Simulation summary

According to PBEsol, Br₂CsH (I4/mcm) has an isotropic shear modulus μ (Hill approximation) of 4.93 GPa, an E_Hill of 12.88 GPa, an elastic stiffness coefficient c11 of 17.25 GPa, an elastic stiffness coefficient c12 of 10.05 GPa, an elastic stiffness coefficient c13 of 7.77 GPa and an elastic stiffness coefficient c33 of 15.15 GPa.
According to HSE06, a (101)-oriented surface of Cu₂F₈Zr (I422) (14.1 Å thick film) has a magnetic moment of 0.2 Bohr magnetons per atom.
According to HSE06, a (100)-oriented surface of Sb₂Zn₃ (P1̄) (8.4 Å thick film) (remark: doubtful: it includes the strain energy of another functional's geometry) has a surface energy σ of 0.3 J/m^2.
At the r2SCAN level, a neutral As vacancy in SrIr6SiAs3 (P-6m2) (33-atom cell, from the pure elements) shows a formation enthalpy of 2.3 eV.
At the PET-OMAD-S (machine-learned potential) level, V_Ti (q = 0) (site 3 of 3) in C₃Ru₂Ti₅ (R3̄m) (relative to the pure elements, supercell of 40 atoms) shows a formation enthalpy of 5.3 eV.
At the vdW-DF3-opt1 level, a (100)-oriented surface of BiCuS₂ (Fdd2) (3.8 Å thick film) (remark: doubtful: it includes the strain energy of another functional's geometry) shows a surface energy σ of 0.3 J/m^2.
According to LDA, Si_Pt in hexagonal PtSn (site fraction 1/16) (remark: doubtful: it includes the strain energy of another functional's geometry) has a ΔE_sub of 1.9 eV.
According to rSCAN, Sb_S (site 1 of 3) in orpiment (As₂S₃) (site fraction 1/24) has a net spin magnetic moment per cell of 1 μ_B and a largest atomic spin magnetic moment of 0.303 μ_B.
At the r2SCAN+D3(BJ)-ATM level, the (11-20) surface of MgCdSeTe (R3m) (8.8 Å film) shows an EA of 3.5 eV.
According to HSE06, a (112̄0)-oriented surface of N₃Y₄ (R3̄m) (6.9 Å thick film) (remark: doubtful: it includes the strain energy of another functional's geometry) has a surface energy σ of 1.7 J/m^2.
According to DD-r2SCANH, S_O (site 2 of 5) in X1-Lu₂O₅Si (site fraction 1/20) has a calculated maximum gap around the Fermi energy of 7.077 eV and a calculated E_gap (HOMO-LUMO) of 7.077 eV. In experiments on undoped Lu2O5Si (C2/c), the optical gap is 6.6 eV (8 K).
At the HSE06 level, a (100)-oriented surface of Au₂EuGe₂ (I4/mmm) (4.4 Å thick film) shows an average DOS within approximately ±0.2 eV of the Fermi level of 0.410 states/eV per atom, an electron spin polarization in an energy window around EF of 5.78 % and a largest atomic spin magnetic moment of 7.023 μ_B.
At the GAM level, the (110) surface of Pt5Pd (P4/mmm) (5.9 Å film) shows a calculated band gap Eg of 0.0 eV.
At the vdW-DF3-opt2 level, Al_Ge in Ge₂Ru₂Sr (I4/mmm) (site fraction 1/10) shows an average DOS within approximately ±0.4 eV of the Fermi level of 0.538 states/eV per atom.
At the HSE06 level, Sb_S (site 2 of 3) in Pb₆S₅Te (P3̄m1) (site fraction 1/15) (remark: doubtful) shows a net spin magnetic moment per cell of 0.500 μ_B and a largest atomic spin magnetic moment of 0.056 μ_B.
According to r2SCAN+SOC, Cd substituting for Si in Ti5Si3 (P63/mcm) (1 in 12) has an average DOS within approximately ±0.4 eV of the Fermi level of 0.666 states/eV per atom.